Calculated properties

We ran PBEsol on BaAgSn (space group P-6m2) (remark: without LO-TO splitting) and found that its highest optical phonon frequency at Γ is 133 cm⁻¹. When In$_4$SSe (space group C2/m) is calculated with r2SCAN+rVV10 (remark: without LO-TO splitting), the highest optical phonon frequency at Γ is 180 cm⁻¹. When NiBaO3 (space group P63mc) (uniaxial [11-20] strain of +3%, laterally clamped) is calculated with PBEsol (remark: without LO-TO splitting), the highest optical phonon frequency at Γ is 634 cm⁻¹. We ran PET-OMat-S (machine-learned potential) on Ti$_2$SiSn (space group I-4m2) (on the lattice of Ti2AlSn) (remark: without LO-TO splitting) and found that its highest optical phonon frequency at Γ is 270 cm⁻¹. When InAl$_4$As$_4$Sb (space group I-4m2) (on the lattice of GaAl4As4Sb) is calculated with PBEsol (remark: without LO-TO splitting), the highest optical phonon frequency at Γ is 379 cm⁻¹. When ZrIr$_2$Ga (space group I4/mmm) (on the lattice of TiIr2Ga) is calculated with r2SCAN (remark: without LO-TO splitting), the highest optical phonon frequency at Γ is 276 cm⁻¹. We ran SevenNet-l3i5 (machine-learned potential) on Cu$_3$O (space group P-31m) (at 6 GPa) (remark: doubtful: it relaxed to a cell whose proportions differ from the given one's by over 8%; without LO-TO splitting) and found that its highest optical phonon frequency at Γ is 400 cm⁻¹. When Si$_6$GeCSn$_4$ (space group C2) (-1.2% biaxial strain in the (001) plane) is calculated with PBEsol (remark: without LO-TO splitting), the highest optical phonon frequency at Γ is 595 cm⁻¹. We ran r2SCAN on SnGe$_5$ (space group P3m1) (at 1.5 GPa) (remark: without LO-TO splitting) and found that its highest optical phonon frequency at Γ is 288 cm⁻¹. We ran PET-OMat-S (machine-learned potential) on CdPbSSe (space group P3m1) (on the lattice of CdHgSSe) (remark: without LO-TO splitting) and found that its highest optical phonon frequency at Γ is 298 cm⁻¹. When SbFeO3 (space group Pm) is calculated with CHGNet 0.3.0 (machine-learned potential) (remark: not the ground state; without LO-TO splitting), the highest optical phonon frequency at Γ is 496 cm⁻¹. When K2S (space group Fm-3m) (+1% uniaxial strain along [111]) is calculated with PBEsol (remark: without LO-TO splitting), the highest optical phonon frequency at Γ is 167 cm⁻¹. When Mg3ZnO4 (space group Imm2) (at 4 GPa) is calculated with PBEsol (remark: without LO-TO splitting), the highest optical phonon frequency at Γ is 571 cm⁻¹. When TiWPtAl$_3$ (space group Amm2) (-2% uniaxial strain along [010]) is calculated with PBEsol (remark: without LO-TO splitting), the highest optical phonon frequency at Γ is 376 cm⁻¹. When YSc$_2$N (space group R-3m) is calculated with HSE06 (remark: without LO-TO splitting), the highest optical phonon frequency at Γ is 419 cm⁻¹. We ran r2SCAN on TiRh7 (space group Fm-3m) (+1% biaxial strain in the (001) plane) (remark: without LO-TO splitting) and found that its highest optical phonon frequency at Γ is 254 cm⁻¹. We ran PBEsol on Ca$_4$Nb$_2$Se$_9$ (space group P6$_3$/m) (remark: without LO-TO splitting) and found that its highest optical phonon frequency at Γ is 279 cm⁻¹. We ran PET-MAD-S 1.6 (machine-learned potential) on Ca2Pt2Ga (space group Immm) (on the lattice of Ca2Pt2Sn) (remark: without LO-TO splitting) and found that its highest optical phonon frequency at Γ is 201 cm⁻¹. When RhPdZnAl (space group P4mm) (at 12 GPa) is calculated with r2SCAN (remark: without LO-TO splitting), the highest optical phonon frequency at Γ is 365 cm⁻¹. We ran PBEsol on SrSnO$_3$ (space group Imma) (+4.5% shear strain between [001] and [100]) (remark: without LO-TO splitting) and found that its highest optical phonon frequency at Γ is 731 cm⁻¹. We ran LDA on CsCl-type CsI (space group Pm-3m) (at 2 GPa) (remark: without LO-TO splitting) and found that its highest optical phonon frequency at Γ is 86 cm⁻¹. In the lab, CsI (Pm-3m) at ambient pressure shows a highest zone-centre phonon of 63.7 cm⁻¹ (give or take 1.7). We ran SevenNet-0 (machine-learned potential) on AlB$_2$P$_2$As (space group Imm2) (remark: without LO-TO splitting) and found that its highest optical phonon frequency at Γ is 640 cm⁻¹. We ran PBEsol on Ca$_2$SiSe$_5$ (space group Cm) (remark: without LO-TO splitting) and found that its highest optical phonon frequency at Γ is 468 cm⁻¹. When AgCuIn$_2$Te$_4$ (space group I-4) (at 4 GPa) is calculated with PBEsol (remark: without LO-TO splitting), the highest optical phonon frequency at Γ is 202 cm⁻¹.